Within DFT-PBEsol, Ga3As2Sb (Imm2) (+0.75% biaxial strain in the (001) plane) is found to have an atomic volume of 24.7 Å³/atom.

Within MACE-MPA-0 (machine-learned potential), SrCeO3 (P3m1) is found to have an atomic volume of 15.7 Å³/atom.

Zn6SeTe5 (P3m1) (ε_[1-100] = -1%, uniaxial) was studied in vdW-DF-cx, where its atomic volume equals 27.3 Å³/atom.

Ge2SiC (Pmm2) was studied in PET-MAD-S 1.6 (machine-learned potential) (remark: doubtful: it relaxed to a cell whose proportions differ from the given one's by over 8%), where its atomic volume equals 15.9 Å³/atom.

Ga2AlNAs2 (I-4m2) was studied in RPBE, where its atomic volume equals 19.7 Å³/atom.

Within DFT-PBEsol, Cs2RbI3 (I4/mmm) is found to have an atomic volume of 53.6 Å³/atom.

Within DFT-PBEsol, Sc2AlGaN4 (P3m1) is found to have an atomic volume of 12.5 Å³/atom.

Within PET-OMAD-S (machine-learned potential), AgCuAu2Sn2 (Immm) (biaxially strained by +2% in the (010) plane) is found to have an atomic volume of 19.0 Å³/atom.

K2TaNbO6 (P4mm) (-0.8% biaxial strain in the (001) plane) was studied in PET-MAD-S 1.6+D3(BJ) (machine-learned potential), where its atomic volume equals 12.7 Å³/atom.

When CaSi (Cmcm) at ambient pressure is measured, the volume is 24.22 Å³/atom (diffraction). Within DFT-PBEsol, CrB-type CaSi (Cmcm) (at 8 GPa) is found to have an atomic volume of 20.6 Å³/atom.

SnSiO3 (R-3) was studied in MACE-MPA-0 (machine-learned potential), where its atomic volume equals 14.4 Å³/atom.

La8CoNi3O17 (C2) was studied in PBE+U, where its atomic volume equals 13.3 Å³/atom.

LiCu3 (I4/mmm) (biaxially strained by -0.5% in the (110) plane) was studied in DFT-PBE, where its atomic volume equals 12.2 Å³/atom.

When AlAs (F-43m) is measured, the volume is 22.67 Å³/atom (diffraction). Within DFT (LDA), wurtzite AlAs (P63mc) is found to have an atomic volume of 22.4 Å³/atom.

Gd2Au2GaBi (P-6m2) was studied in DFT-PBEsol, where its atomic volume equals 22.8 Å³/atom.

Sn2S3Se (P3m1) (-1% biaxial strain in the (0001) plane) was studied in PET-OMat-S+D3(BJ) (machine-learned potential), where its atomic volume equals 23.2 Å³/atom.

As measured, BiScO3 (C2) has a volume of 13.73 Å³/atom (diffraction). BiScO3 (P4mm) was studied in MACE-MPA-0 (machine-learned potential), where its atomic volume equals 15.3 Å³/atom.

When CdTe (F-43m) is measured, the volume is 34.01 Å³/atom (diffraction). wurtzite CdTe (P63mc) (started as Cmc21) was studied in WC, where its atomic volume equals 33.9 Å³/atom.

In experiments on SiC (P3m1), the volume is 10.34 Å³/atom (diffraction). 21R-SiC (R3m) was studied in PET-MAD-S 1.6 (machine-learned potential), where its atomic volume equals 10.4 Å³/atom.

Within GFN1-xTB (tight binding), AlB3N4 (Imm2) (0.5 GPa) (remark: doubtful: it relaxed to a cell whose proportions differ from the given one's by over 8%) is found to have an atomic volume of 11.0 Å³/atom.

Within DFT-PBEsol, SnSi4Ge5 (R3m) (biaxially strained by -0.75% in the (0001) plane) is found to have an atomic volume of 22.3 Å³/atom.

Within PBE+D3(BJ), BiSbTe3 (R3m) is found to have an atomic volume of 32.5 Å³/atom.

Co3Ru2Si10 (I4/mmm) was studied in DFT-r2SCAN, where its atomic volume equals 13.4 Å³/atom.

Within DFT-PBEsol, WTiN2 (P-3m1) is found to have an atomic volume of 9.7 Å³/atom.